Simulation summary

## Al₃P₂As (No. 12), Immm order
BEEF-vdW results
cell volume per atom: 17.0 Å3/atom

## Sm₂FeGe₄ (No. 38)
PBEsol results
cell volume per atom: 19.7 Å3/atom

## ScBiO₃ (No. 9), +0.75% uniaxial strain along [001]
MACE-MPA-0+D3(BJ) (machine-learned potential) results
cell volume per atom: 13.9 Å3/atom
measured: unstrained ScBiO3 (C2): volume 13.73 Å³/atom (diffraction)

## K₂TiFCl₄ (No. 123)
PBEsol results
cell volume per atom: 25.3 Å3/atom

## Cs2TlCl5 (I4mm), +1.5% uniaxial strain along [110]
LDA results
cell volume per atom: 32.2 Å3/atom
measured: unstrained Cs2TlCl5 (Pnma): volume 32.49 Å³/atom (diffraction)

## TiAu₄ (No. 87), +1.5% uniaxial strain along [110]
EAM (force field) results
cell volume per atom: 17.5 Å3/atom

## Zn₂PN₃ (No. 36), +2% biaxial strain in the (001) plane
HSE06 results
cell volume per atom: 10.8 Å3/atom

## PdNiAuIn (No. 47)
r²SCAN results
cell volume per atom: 15.6 Å3/atom

## Rh₂CoPtAl₄ (No. 166)
PBEsol results
cell volume per atom: 13.0 Å3/atom

## ordered Ba₀.₂₅Ca₀.₇₅O (No. 221)
rSCAN results
cell volume per atom: 16.2 Å3/atom

## In5Ga3As5Sb3 (R3m), -2.4% biaxial strain in the (0001) plane
r²SCAN results
cell volume per atom: 27.9 Å3/atom

## NbW2S3Te2Se (Cm)
rVV10 results
cell volume per atom: 22.3 Å3/atom

## Hf4Co2NiIr (Pmm2)
PET-OMat-S (machine-learned potential) results
cell volume per atom: 16.6 Å3/atom

## RbNiO6I (P312), at 6 GPa
PET-OMat-S (machine-learned potential) results
cell volume per atom: 14.3 Å3/atom

## FeCoPtNi (P2/m), +1% biaxial strain in the (100) plane
PBEsol results
cell volume per atom: 12.1 Å3/atom

## Nb₃Cr (No. 71)
HSE06 results
cell volume per atom: 16.3 Å3/atom

## pyrite platinum dinitride, -1.5% biaxial strain in the (111) plane
HSE06 results
cell volume per atom: 9.0 Å3/atom

## ordered In₀.₅Ga₀.₅As₀.₂₅Sb₀.₇₅ (No. 166), -1.5% uniaxial strain along [0001]
r2SCAN-L results
cell volume per atom: 24.8 Å3/atom

## BeCdHgSe₃ (No. 8)
HSE06 results
cell volume per atom: 24.5 Å3/atom

## C₂H₆Se₆ (No. 14), at 6 GPa
r2SCAN+D3(BJ) results
cell volume per atom: 13.5 Å3/atom

## SiCl2F3At (Cmce), at 0.5 GPa
r2SCAN+D3(BJ) results
cell volume per atom: 22.3 Å3/atom

## ScIr₂In (No. 225)
HSE06 results
cell volume per atom: 16.5 Å3/atom

## FeCo2Rh (Pnma)
PET-OMat-S (machine-learned potential) results
cell volume per atom: 11.7 Å3/atom

## PbRuO₃ (No. 11)
MACE-MPA-0 (machine-learned potential) results
remark: doubtful: it relaxed to a cell whose proportions differ from the given one's by over 8%
cell volume per atom: 13.8 Å3/atom